DFT results

Q: What does GGA-PBEsol give for Ba1 Ca1 Mg1 Zn1 in F4̄3m (remark: doubtful)?
A: The bulk resistivity at room temperature is 60.9 μΩ·cm.

Task: estimate the B1WC result for Zn3InAlS6 in R3m.
Answer: computed direct band gap 0.790 eV

Task: estimate the SevenNet-0 (machine-learned potential) result for wolframite-type scandium orthotantalate ((010)-plane biaxial strain: +0.75%).
Answer: average volume per atom 12.1 A^3/atom

Q: What does GGA-PBEsol give for Bi2 Mg2 Sr1 in I4/mmm (remark: without LO-TO splitting)?
A: The highest phonon wavenumber at q = 0 (without LO–TO splitting) is 241 cm⁻¹.

Q: What does GGA-PBEsol give for Fe1 Ga2 Te4 in P4̄2m (-3.6% uniaxial deformation along [001], cell otherwise fixed) (remark: not the ground state)?
A: The net magnetic moment μ is 0.55 μB/atom.

Task: estimate the r2SCAN+rVV10 result for Cd1 Mg1 Se2 Te1 Zn1 in Pm.
Answer: electron band mass 0.14 m_0

Task: estimate the r²SCAN result for Co4 Ga1 Y1 in F4̄3m.
Answer: average volume per atom 14.0 A^3/atom

Q: What does r²SCAN give for Ba2IrZnO6 in Fm-3m (-1% biaxial strain in the (001) plane) (remark: not the ground state)?
A: The ρ is 7.930 g/cm3, the average distance from each atom to its closest neighbor is 2.131 angstrom, the shortest bond length from O to its first coordination sphere is 1.935 angstrom, the longest O–neighbour distance in the first coordination sphere is 2.153 angstrom and the out-of-plane strain normal to (001) is 1.187 %.

Q: What does rVV10 give for Al1 Au1 S1 Se1 in Pma2?
A: The computed energy gap is 1.31 eV.

Task: estimate the PET-OMat-S (machine-learned potential) result for Au1 Mg1 Zn2 in I4̄m2.
Answer: average volume per atom 16.5 A^3/atom

Q: What does SevenNet-l3i5+D3(BJ) (machine-learned potential) give for Ag1 Br3 Na2 in Immm?
A: The bulk elastic modulus is 29 GPa.

Task: estimate the GGA-PBEsol result for As1 F1 Sr1 Zn1 in P4/nmm.
Answer: lowest Γ-point phonon frequency excluding acoustic modes (imaginary reported as negative) 74.43 cm⁻¹, average lattice thermal conductivity at 300 K 3.966 W/mK, lattice contribution to the thermal conductivity normal to the c axis at 300 K 4.508 W/mK, κ_ph ∥ c at 300 K 2.883 W/mK and isotopically pure lattice thermal conductivity κ_pure at 300 K, averaged over x, y and z 3.988 W/mK

Q: What does r²SCAN give for Mg3 S2 Se2 Te2 Zn3 in Cm?
A: The average electronic part of the relative permittivity is 5.437 and the orientationally averaged refractive index in the long-wavelength limit is 2.332.

Task: estimate the r²SCAN result for Al2 As1 In3 Sb4 in R3m ((0001)-plane biaxial strain: -0.5%).
Answer: out-of-plane strain normal to (0001) 0.274 %

Q: What does HSE give for ScPt2In in Fm-3m?
A: The computed energy gap is 0.00 eV.

Q: What does HSE give for Al2 Ga1 P3 in I4̄m2?
A: The computed energy gap is 2.29 eV.

Task: estimate the r²SCAN result for Ag1 Ga1 Ti6 in P6̄m2.
Answer: ρ 5.808 g/cm3, average distance from each atom to its closest neighbor 2.813 angstrom, lattice parameter along the a axis 5.708 angstrom, c-axis length 4.710 angstrom and avg. NN distance at the Ga site (12 neighbors) 2.849 angstrom

Q: What does HSE03 give for Cu2 Pd1 Sn2 in P6̄m2?
A: The DOS within ~0.2 eV of E_F is 0.228 states/eV per atom.

Task: estimate the GGA-PBEsol result for Ca1 Sc1 Zn4 in Pmmm.
Answer: lowest Γ-point phonon frequency excluding acoustic modes (imaginary reported as negative) 90.90 cm⁻¹

Task: estimate the HSE result for Au4 Hf1 Mn1 in P4/mmm.
Answer: elastic stiffness c13 106.1 GPa, elastic stiffness c33 239.5 GPa, elastic stiffness c44 62.12 GPa, max. atomic spin moment m_s 4.514 μ_B and Poisson's ratio from the Hill-averaged bulk and shear moduli 0.354

Q: What does MACE-MPA-0 (machine-learned potential) give for caesium tantalate in R3̄ (remark: without LO-TO splitting)?
A: The highest phonon wavenumber at q = 0 (without LO–TO splitting) is 724 cm⁻¹.

Task: estimate the GGA-PBEsol result for half-Heusler LiCaP in F-43m.
Answer: G_VRH 20.18 GPa, VRH Young's modulus 52.52 GPa, elastic stiffness c11 87.22 GPa, elastic stiffness c12 22.53 GPa and elastic stiffness c44 14.57 GPa

Task: estimate the GGA-PBEsol result for titanium digermanide in P6₂22.
Answer: DOS within ~0.2 eV of E_F 0.458 states/eV per atom

Task: estimate the GGA-PBEsol result for spinel magnesium indate.
Answer: average volume per atom 12.8 A^3/atom

Task: estimate the GGA-PBEsol result for Co2 Ga2 La1 Zr1 in P3̄m1.
Answer: average volume per atom 18.1 A^3/atom

Q: What does HISS give for Ga1 In5 Rh4 Ru2 in I4mm?
A: The average volume per atom is 15.6 A^3/atom.

Task: estimate the r²SCAN result for Zr6Cr3Ir2Pd in Cmmm.
Answer: E_f -0.37 eV per atom

Task: estimate the PET-OMAD-S (machine-learned potential) result for C1 Ge3 in R3m.
Answer: lowest Γ-point phonon frequency excluding acoustic modes (imaginary reported as negative) 80.53 cm⁻¹

Q: What does HSE give for c-boron nitride ((110)-plane biaxial strain: +2.4%)?
A: The computed direct band gap is 9.790 eV.
Measurements on BN (hexagonal (h-BN), P63/mmc) find a smallest direct gap of 6.45 eV (film, doped, 300 K, photocurrent excitation spectroscopy).

Q: What does r²SCAN give for As1 Bi2 P1 Sc4 in P2/m (P = 0.5 GPa)?
A: The lowest Γ-point phonon frequency excluding acoustic modes (imaginary reported as negative) is 71.78 cm⁻¹.

Task: estimate the GGA-PBEsol result for Al1 Ga3 Te6 in P1.
Answer: computed direct band gap 0.626 eV

Task: estimate the r²SCAN result for Cd3 Se1 Te5 Zn3 in P3m1 (uniaxial strain ∥ [0001]: +3%) (remark: without LO-TO splitting).
Answer: highest phonon wavenumber at q = 0 (without LO–TO splitting) 209 cm⁻¹